According to PBEsol, FeCo<sub>2</sub>NiPd in P-1, #2 (P-1 order with 80% unlike pairs) has a V/N of 11 Å3/atom.
At the SevenNet-0 (machine-learned potential) level, BaIrIn<sub>2</sub> in Cmcm, #63 (+1% biaxial strain in the (001) plane) shows a V/N of 27 Å3/atom. Experiment gives unstrained BaIrIn2 (Cmcm) a volume of 25.71 Å³/atom (diffraction).
According to PET-OMAD-S (machine-learned potential), FeSi-type RhSn has a V/N of 17 Å3/atom. In experiments on RhSn (P213), the volume is 16.92 Å³/atom (diffraction).
According to r2SCAN, BaSiO<sub>3</sub> in P2<sub>1</sub>2<sub>1</sub>2<sub>1</sub>, #19 (-1.2% biaxial strain in the (001) plane) has a V/N of 16 Å3/atom.
At the PET-MAD-S 1.6 (machine-learned potential) level, VPO5 in P42/mbc shows a V/N of 13 Å3/atom. In experiments on VPO5 (Pnma), the volume is 11.87 Å³/atom (diffraction).
At the HSE06 level, gahnite (ZnAl<sub>2</sub>O<sub>4</sub>) (+1% uniaxial strain along [110]) shows a V/N of 9 Å3/atom. Experimentally, unstrained ZnAl2O4 (Fd-3m) has a volume of 9.44 Å³/atom (diffraction).
At the PBEsol level, PdInF<sub>6</sub> in P-1, #2 (+1.2% uniaxial strain along [100]) shows a V/N of 14 Å3/atom.
According to r2SCAN, ScCu3O6 in Cmmm (-1.5% uniaxial strain along [010]) has a V/N of 10 Å3/atom.